DFT results

[GFN1-xTB (tight binding)] AlAs2Ga3P2 (Cm, monoclinic), -0.75% [001] uniaxial strain: volume per atom = 22.6 Å3/atom
[r²SCAN] Ge5N8Si (R-3m, rhombohedral), -2.4% [1-100] uniaxial strain (remark: doubtful): harmonic average of the effective mass of holes over crystal directions = 0.778 m_0
[GGA-PBEsol] O6Pb2SnTi (I4mm, tetragonal), +1.6% isotropic strain within the (001) plane: harmonic average of the effective mass of holes over crystal directions = 0.667 m_0, E_strain = 4.987 meV atom⁻¹, average in-plane stress (tensile positive) = 4.028 GPa
[GGA-PBEsol] CdHgS2 (P3m1, trigonal): elastic tensor component C33 = 93.69 GPa, elastic tensor component C44 = 13.90 GPa
[PBE+D3(BJ)] MoReS2Se2 (P3m1, trigonal): heat of formation = -0.55 eV per atom
[rigid-ion Morse (force field)] tetragonal strontium titanate (I4/mcm, tetragonal), +2% [001] uniaxial strain (remark: doubtful: the result may have an error that comes from the set-up or the analysis; without LO-TO splitting): highest phonon wavenumber at q = 0 (without LO–TO splitting) = 692 cm^-1; vs measured: unstrained SrTiO3 (cubic perovskite, Pm-3m): highest zone-centre phonon 546.1 cm⁻¹ (single crystal, 300 K, FTIR reflectivity)
[PET-OMat-S (machine-learned potential)] MoTa (I41/amd, tetragonal): volume per atom = 16.9 Å3/atom
[r²SCAN] Cu3Au-type Pd3Sn: lowest q = 0 optical phonon frequency ν_opt (minus sign if imaginary) = 106.7 cm^-1